We ran r²SCAN on LiCaN (space group Pnma) and found that its computed Eg (direct) is 1.91 eV.
When orthorhombic Tl2Cu2SnSe4 (space group C222) is calculated with HSE, the magnetic moment is 0.00 μB/atom.
When CsAgCl3 (space group I4/mmm) is calculated with r2SCANh, the computed Eg (direct) is 0.28 eV and the calculated density is 4.03 g cm⁻³.
We ran r2SCAN+rVV10 on monoclinic K4W2O6S2·3H2O (space group C2/c) and found that its ΔEf is -1.69 eV/atom.
We ran the Bethe-Salpeter equation (on r2SCAN's bands, from HSE06's gap) on LiPO3 (space group C2/c) (gap: HSE06) and found that its E_opt (lowest bright exciton, band gap from HSE06) is 6.94 eV.
When tetragonal Ti3FeIr4B2 (space group P4/mbm) is calculated with r²SCAN, the calculated density is 13.12 g cm⁻³, the energy relative to the most stable decomposition products is 74 meV atom⁻¹, the E_coh per atom is 6.74 eV/atom and the DOS(EF) is 0.41 per eV per atom.
We ran r²SCAN on triclinic Cs3Rb2(SCN)5 (space group P1) and found that its calculated density is 2.72 g cm⁻³, its energy relative to the most stable decomposition products is 41 meV atom⁻¹ and its E_coh per atom is 4.54 eV/atom.
We ran r²SCAN on Rh2CuSi (space group P4/mmm) and found that its calculated density is 9.80 g cm⁻³, its energy relative to the most stable decomposition products is 43 meV atom⁻¹, its E_coh per atom is 5.39 eV/atom and its DOS(EF) is 0.37 per eV per atom.
When monoclinic Y2In3N5 (space group P21) is calculated with r²SCAN, the calculated density is 5.96 g cm⁻³, the energy relative to the most stable decomposition products is 100 meV atom⁻¹ and the E_coh per atom is 4.68 eV/atom.
When orthorhombic W2HI5 (space group Amm2) is calculated with r2SCAN+U+rVV10, the volume is 35.0 Å³ per atom.
We ran r²SCAN on monoclinic LiFe4AlO8 (space group C2/m) and found that its magnetic moment is 0.00 μB/atom. Experiment gives Li(Fe0.8Al0.2)5O8 (alloy) a saturation moment per atom of 0.0886 μB (absolute saturation, 0 K).
When rhombohedral LiLuMgWO6 (space group R3) is calculated with r²SCAN, the calculated density is 7.14 g cm⁻³, the energy relative to the most stable decomposition products is 43 meV atom⁻¹ and the E_coh per atom is 6.14 eV/atom.
When tetragonal Li4UO5 (space group I4/m) is calculated with r2SCAN+U, the bulk elastic modulus is 87 GPa.
We ran GGA-PBE on Zr2Al (space group P6/mmm) and found that its magnetic moment is 0.00 μB/atom.
When tetragonal ReGa4 (space group P4/mmm) is calculated with r²SCAN, the volume is 18.4 Å³ per atom.
When tetragonal P3BrCl14 (space group I4/m) is calculated with r2SCAN+D4, the volume is 25.7 Å³ per atom.
We ran GGA-PBE on TmPtSi (space group Pnma) (remark: 4f moments left out) and found that its magnetic moment is 0.00 μB/atom.
When CrAsO4 (space group I41md) is calculated with r²SCAN, the site magnetic moment (max.) is 2.31 μB, the spontaneous magnetization is 0.00 T and the FM stabilisation energy against the most favourable competing order is -20 meV per magnetic atom.
We ran r2SCAN+rVV10 on orthorhombic As2TeSe2 (space group Cmc21) and found that its volume is 29.2 Å³ per atom.
We ran HSE on Li2ZnCl4 (space group Fd-3m) and found that its computed Eg (direct) is 5.82 eV.
When YZrPd2 (space group Fm-3m) is calculated with GGA-PBE, the volume is 20.2 Å³ per atom.
We ran r²SCAN on cubic K2NaCrF6 (space group Fm-3m) and found that its calculated density is 3.18 g cm⁻³, its energy relative to the most stable decomposition products is -43 meV atom⁻¹ and its E_coh per atom is 4.32 eV/atom.
We ran r²SCAN on Ti7C2O3N2 (space group R-3m) and found that its bulk elastic modulus is 248 GPa.
When Mn3AlC (space group Pm-3m) (no spin) is calculated with r²SCAN, the bulk elastic modulus is 258 GPa.
We ran r2SCANh on ZnFeCrO4 spinel (space group Imma) and found that its computed energy gap is 2.06 eV.
When CsFeMo2O8 (space group P-3m1) is calculated with r2SCAN+U (remark: the magnetic order is undecided), the site magnetic moment (max.) is 4.05 μB, the spontaneous magnetization is 0.00 T and the FM stabilisation energy against the most favourable competing order is 0.0 meV per magnetic atom.
We ran r²SCAN on rhombohedral CsNaThF6 (space group R-3) and found that its volume is 16.6 Å³ per atom.
When Cr2N (space group P-3m1) is calculated with GGA-PBEsol, the ΔEf is -0.40 eV/atom. In experiments on Cr2N (P-31m), the formation enthalpy is -26.3 kcal/mol (298 K).
We ran r²SCAN on hexagonal LuMgGa (space group P-62m) and found that its bulk elastic modulus is 68 GPa.
We ran GGA-PBE on trigonal SrSi2 (space group P-3m1) and found that its volume is 23.6 Å³ per atom. Experiment gives SrSi2 (P4332) a volume of 23.26 Å³/atom (diffraction).
We ran r²SCAN on cubic MnIr2S4 (space group Fd-3m) and found that its site magnetic moment (max.) is 4.12 μB, its spontaneous magnetization is 0.00 T and its FM stabilisation energy against the most favourable competing order is -45 meV per magnetic atom.
When Sr2CdGe2O7 (space group C2/c) is calculated with r²SCAN, the magnetic moment is 0.00 μB/atom.